Simulation summary

r2SCAN0 gives BeCu2SnSeS3 [P1, No. 1] (P = 20 GPa) a calculated band gap of 3.07 eV.

HSE12 predicts that CoCu7 [Fm-3m, No. 225] (remark: not the ground state) has a calculated band gap of 0.00 eV.

HSE06 gives HfZrB2 [Amm2] a calculated band gap of 0.00 eV.

HISS predicts that Nb2PtNi [Cmmm] has a calculated band gap of 0.00 eV.

evGW@r2SCAN gives gamma-InSe [R3m, No. 160] a calculated band gap of 1.54 eV. Measurements on it find a band gap of 1.32 eV (rhombohedral, indirect).

PBEsol+SOC gives C15 TiCo2 [Fd-3m] a calculated band gap of 0.00 eV.

PBEsol predicts that Li2Sr2PBi [P-6m2, No. 187] has a calculated band gap of 0.79 eV.

r²SCAN predicts that TaPdAl [I4mm] has a calculated band gap of 0.00 eV.

LAK predicts that MgPbSe2 [Pmn21] has a calculated band gap of 1.49 eV.

HSE06 gives Ca2WSe5 [C2, No. 5] a calculated band gap of 1.13 eV.

PBEsol predicts that Ti2PtPdSi2 [Pmn21, No. 31] has a calculated band gap of 0.00 eV.

HSE06 gives TiTa2Ru3 [P4/mmm, No. 123] a calculated band gap of 0.00 eV.

rSCAN predicts that Pt2CuSi [P4/mmm] has a calculated band gap of 0.00 eV.

r2SCAN+SOC gives La2NiSi [R3m] a calculated band gap of 0.00 eV.

DSH gives α-cristobalite GeO2 [P41212] a calculated band gap of 7.95 eV. Experiment gives GeO2 (rutile, P42/mnm) a band gap of 4.68 eV (10 K, optical absorption).

HSEsol predicts that YCu2Al [R-3m] has a calculated band gap of 0.00 eV.